First-principles data

## Tc₄Cu₃CaO₁₂ (Im3̄)
r2SCAN+U+rVV10 results
bulk elastic modulus: 235 GPa

## TlPd₆NiH₂ (P4/mmm)
DFT-PBEsol results
bulk elastic modulus: 180 GPa

## ZrSc₂S₄ (Cmmm)
r2SCAN+rVV10 results
bulk elastic modulus: 83 GPa

## PdMnGe (Pnma)
DFT-r2SCAN results
bulk elastic modulus: 111 GPa

## MnTaLiH₆ (F4̄3m)
DFT-r2SCAN results
bulk elastic modulus: 131 GPa

## Al₂Be₃Cu₁₆ (Fm3̄m)
DFT-r2SCAN results
bulk elastic modulus: 152 GPa

## Bi₂S₆O₂₁ (P1̄)
r2SCAN+rVV10 results
bulk elastic modulus: 37 GPa

## YPt (Cmcm)
DFT-r2SCAN results
bulk elastic modulus: 110 GPa

## MoKO₂ (R3̄m)
r2SCAN+U results
bulk elastic modulus: 108 GPa

## BaFe2O4 (Cc)
r2SCAN+U results
bulk elastic modulus: 98 GPa

## Cu₇LuO₁₂ (Im3̄)
DFT-r2SCAN results
bulk elastic modulus: 213 GPa

## Os2Si (Pnma)
DFT-r2SCAN results
bulk elastic modulus: 334 GPa

## Co₂Ni₂SeS₇ (Pm)
DFT-r2SCAN results
bulk elastic modulus: 102 GPa

## Ti₂HfC₂ (R3̄m)
DFT-r2SCAN results
bulk elastic modulus: 162 GPa

## MoB (I41/amd)
DFT-r2SCAN results
bulk elastic modulus: 326 GPa
measured: bulk modulus = 311 GPa (powder, angle-dispersive X-ray diffraction in a diamond anvil cell)

## Zr₄Y₂O₁₁ (Cm)
DFT-r2SCAN results
bulk elastic modulus: 208 GPa